Calculated properties

Sr2PtAl (R3m), -2% uniaxial strain along [11-20]
functional: r²SCAN
density of states within about 0.2 eV of the Fermi energy: 0.765 states/eV per atom
mean carrier speed at the Fermi energy: 4.477 10⁵ m/s
energy difference ΔE with respect to the unstrained lattice: 0.520 meV/atom
σ (uniaxial, tension positive): -0.262 GPa

Cu3Au-type NbIr3, +1.5% biaxial strain parallel to (001)
functional: LDA (VWN)
density of states within about 0.2 eV of the Fermi energy: 0.427 states/eV per atom
mean carrier speed at the Fermi energy: 5.862 10⁵ m/s

cubic ReO3 (Pm-3m)
functional: r²SCAN
density of states within about 0.2 eV of the Fermi energy: 0.216 states/eV per atom
mean carrier speed at the Fermi energy: 8.867 10⁵ m/s
ħω_p (directional average): 5.866 eV
orientationally averaged ρλ figure of merit: 13.00 10⁻¹⁶ Ω m²
observed: plasma energy = 5.5 eV (by Drude analysis of optical data, on a bulk sample)

MnInAl2 (I4/mmm)
functional: GGA-PBEsol
density of states within about 0.2 eV of the Fermi energy: 0.372 states/eV per atom
mean carrier speed at the Fermi energy: 3.644 10⁵ m/s
spin polarization near the Fermi level: 56.95 %
max. atomic spin moment m_s: 2.158 μB

ZrFe2Si2 (I4/mmm)
functional: WC
density of states within about 0.2 eV of the Fermi energy: 0.757 states/eV per atom

Ti4CuAg (P4/mmm)
functional: AM05
density of states within about 0.2 eV of the Fermi energy: 0.647 states/eV per atom

Hf2NSe (P63/mmc)
functional: BLYP
density of states within about 0.2 eV of the Fermi energy: 0.431 states/eV per atom

YZn2Al (R-3m)
functional: HSE
density of states within about 0.2 eV of the Fermi energy: 0.409 states/eV per atom
mean carrier speed at the Fermi energy: 7.728 10⁵ m/s

NbVW (P-3m1)
functional: DFT-LDA
density of states within about 0.2 eV of the Fermi energy: 1.124 states/eV per atom

LaYAuPd (F-43m), lattice fixed to that of LaYIrPd
functional: vdW-DF-C09
density of states within about 0.2 eV of the Fermi energy: 0.806 states/eV per atom
mean carrier speed at the Fermi energy: 4.489 10⁵ m/s

Ba2AgCu (R3m), (11-20) in-plane biaxial strain of -3%, no out-of-plane cell relaxation
functional: r²SCAN
density of states within about 0.2 eV of the Fermi energy: 0.684 states/eV per atom
mean carrier speed at the Fermi energy: 3.681 10⁵ m/s
energy difference ΔE with respect to the unstrained lattice: 9.173 meV/atom
direction-averaged in-plane stress σ_ip (positive for tension): -1.327 GPa

Ti2WAl3 (Cmmm)
functional: r²SCAN+SOC
density of states within about 0.2 eV of the Fermi energy: 0.654 states/eV per atom

La2Y2Ge2O (I4/mmm), on the lattice of La2Y2Sn2O
functional: r²SCAN
remark: doubtful: the average over energy may be far from the value at the Fermi level itself, and can even change the other way
density of states within about 0.2 eV of the Fermi energy: 1.059 states/eV per atom

YZrSb (P4/nmm)
functional: r²SCAN
density of states within about 0.2 eV of the Fermi energy: 0.842 states/eV per atom

MgGe2 (R-3m)
functional: DFT-LDA
density of states within about 0.2 eV of the Fermi energy: 0.260 states/eV per atom
mean carrier speed at the Fermi energy: 8.066 10⁵ m/s

Y2Pt3Cu (R-3m), lattice fixed to that of Y2Ru3Cu
functional: DFT-LDA
density of states within about 0.2 eV of the Fermi energy: 0.537 states/eV per atom

V3PtN (Pm-3m)
functional: LAK
density of states within about 0.2 eV of the Fermi energy: 0.915 states/eV per atom

InB4N2As3 (R3m)
functional: vdW-DF-cx
density of states within about 0.2 eV of the Fermi energy: 0.135 states/eV per atom

Zn2GaAl (C2/m), at 8 GPa
functional: HSE
density of states within about 0.2 eV of the Fermi energy: 0.261 states/eV per atom
mean carrier speed at the Fermi energy: 15.16 10⁵ m/s

Pt2Al3 (I4/mmm), lattice fixed to that of Ru2Al3
functional: HSEsol
density of states within about 0.2 eV of the Fermi energy: 0.193 states/eV per atom

MgScRhSn (F-43m)
functional: r²SCAN
density of states within about 0.2 eV of the Fermi energy: 0.508 states/eV per atom
ħω_p (directional average): 5.483 eV
orientationally averaged ρλ figure of merit: 10.84 10⁻¹⁶ Ω m²

iron monoaluminide (FeAl) (Imma), under an applied pressure of 4 GPa
functional: DFT-LDA
remark: doubtful: the cells may differ in a second way, such as a distortion that only some of them made, so their differences needn't come from the stated change
density of states within about 0.2 eV of the Fermi energy: 0.850 states/eV per atom
mean carrier speed at the Fermi energy: 2.894 10⁵ m/s
spin polarization near the Fermi level: -43.29 %
max. atomic spin moment m_s: 1.945 μB
observed: FeAl (Pm-3m) at ambient pressure: ordered moment = 0 μB (for Fe)

ScCuAg (I4mm)
functional: r²SCAN
density of states within about 0.2 eV of the Fermi energy: 0.362 states/eV per atom
mean carrier speed at the Fermi energy: 5.368 10⁵ m/s
ħω_p (directional average): 4.525 eV
ħω_p,ab: 4.728 eV
ω_p ∥ c: 4.090 eV
orientationally averaged ρλ figure of merit: 15.28 10⁻¹⁶ Ω m²

Ca2AuCuP2 (P-6m2)
functional: r²SCAN+SOC
density of states within about 0.2 eV of the Fermi energy: 0.175 states/eV per atom

Ga2AlP2As (P-3m1), lattice fixed to that of In2AlP2As
functional: TM
density of states within about 0.2 eV of the Fermi energy: 0.469 states/eV per atom

Zr2AgAl (P4/mmm), under uniaxial strain of +1% in the [110] direction
functional: r²SCAN
remark: doubtful: the average over energy may be far from the value at the Fermi level itself, and can even change the other way
density of states within about 0.2 eV of the Fermi energy: 0.801 states/eV per atom

AlCoB (P4/nmm)
functional: HSE
density of states within about 0.2 eV of the Fermi energy: 0.268 states/eV per atom

PtSeTe (P-3m1)
functional: rVV10
density of states within about 0.2 eV of the Fermi energy: 0.415 states/eV per atom

CaPt3P (I4mm)
functional: GGA-PBEsol
density of states within about 0.2 eV of the Fermi energy: 0.560 states/eV per atom
Hill shear modulus: 59.38 GPa
VRH Young's modulus: 159.1 GPa
elastic tensor component C11: 213.4 GPa
elastic tensor component C12: 131.8 GPa
elastic tensor component C13: 131.8 GPa

Zr2Ti3Ir (R-3m)
functional: HSE
density of states within about 0.2 eV of the Fermi energy: 0.965 states/eV per atom

Ag2AuIn (P4/mmm)
functional: GGA-PBEsol
density of states within about 0.2 eV of the Fermi energy: 0.285 states/eV per atom
mean carrier speed at the Fermi energy: 11.82 10⁵ m/s
Hill shear modulus: 24.83 GPa
VRH Young's modulus: 69.47 GPa
elastic tensor component C11: 137.1 GPa
elastic tensor component C12: 123.0 GPa

Ca2HfZrP4 (P2/m), lattice fixed to that of Sr2HfZrP4
functional: HSE
density of states within about 0.2 eV of the Fermi energy: 0.052 states/eV per atom